Calculated properties

cubic Cs2NaAlF6 in Fm-3m by r2SCAN+rVV10 -> computed largest energy gap near the Fermi level 8.094 eV, computed energy gap between occupied and unoccupied states 8.094 eV
monoclinic MoSi3C4 in Cm, (0 1 0) face, d_slab = 4.6 Å by DFT-PBEsol -> surface energy σ 2.21 J/m2
orthorhombic CsYbI3 in Pnma by hybrid DFT (HSE06) (remark: doubtful) -> computed largest energy gap near the Fermi level 3.370 eV, computed energy gap between occupied and unoccupied states 3.370 eV
orthorhombic Cs2PdSeTe in Imm2, neutral Pd-on-Te antisite defect, supercell of 35 atoms by DFT (r2SCAN) -> average outward displacement of the defect's nearest neighbors 0.003 Å, maximum host-atom displacement 0.128 Å
rhombohedral SrCa2Zn9 in R-3m by SG4 -> DOS within ~0.4 eV of EF 0.411 states/eV per atom
monoclinic NaAlSe2 in C2/m by DFT-PBEsol -> volume per atom 30.4 Å³/atom; vs experiment: NaAlSe2 (C2/c): volume 24.88 Å³/atom (diffraction)
alpha-V2O5 in Pmmn, Ni substituting for V, 1 in 8 by DFT-PBEsol (remark: doubtful: the cell isn't fully relaxed) -> total spin magnetic moment of the cell 1.001 μ_B, maximum site-projected spin moment 0.738 μ_B
rhombohedral Ir2CoPt in R3m, (11-20) face, d_slab = 5.4 Å by DFT-PBEsol -> mean nearest-neighbour (NN) spacing 2.462 Å, slab thickness d between the centres of the outermost atoms 3.988 Å, shortest interatomic distance d_min 2.397 Å
monoclinic Ti4Ta2MoWAl16 in Pm by DFT-PBEsol (remark: doubtful: the cells may differ in a second way, such as a distortion that only some of them made, so their differences needn't come from the stated change) -> DOS within ~0.4 eV of EF 0.522 states/eV per atom, mixing enthalpy with respect to Amm2 Ti2TaMoAl8 and Amm2 Ti2TaWAl8 -2.089 meV/atom
monoclinic BaAsF in C2/m, (0 1 0) face, d_slab = 4.5 Å by hybrid DFT (HSE06) (remark: doubtful: it includes the strain energy of another functional's geometry) -> surface energy σ 0.31 J/m2
rhombohedral ordered Ga0.25Al0.75N in R3m, As-for-N substitution (site 6 of 8), 4.17% As-doped by hybrid DFT (HSE06) -> computed largest energy gap near the Fermi level 3.091 eV, computed energy gap between occupied and unoccupied states 3.091 eV; vs experiment: Ga0.25Al0.75N (alloy, P63mc): band gap 5.2 eV (film, doped, 295 K, photoluminescence)
cubic VCrFeSi in F-43m, neutral vanadium-on-Fe antisite defect, 32-atom supercell, referenced to the pure elements by MS-B86bl (remark: doubtful: it includes the strain energy of another functional's geometry) -> E_form 0.72 eV
hexagonal NbCu2 in P6/mmm, (11-20) face, d_slab = 6.4 Å by DFT-PBEsol -> DOS within ~0.2 eV of EF 0.872 states/eV per atom
Ta2W4Mo in R-3m, Re substituting for W (next to 3 Mo, 4 Ta and 7 W), 1 in 16 by DFT (r2SCAN) -> DOS within ~0.4 eV of EF 0.374 states/eV per atom
monoclinic Fe3Pt4Ni2 in C2/m by DFT (r2SCAN) -> DOS within ~0.2 eV of EF 0.600 states/eV per atom, DOS spin polarization near EF -56.96 %, maximum site-projected spin moment 3.383 μ_B
Ca2Pd3 in P4/mbm, (100) surface, 14.0 Å film by hybrid DFT (HSE06) -> E_vac − EF 3.04 eV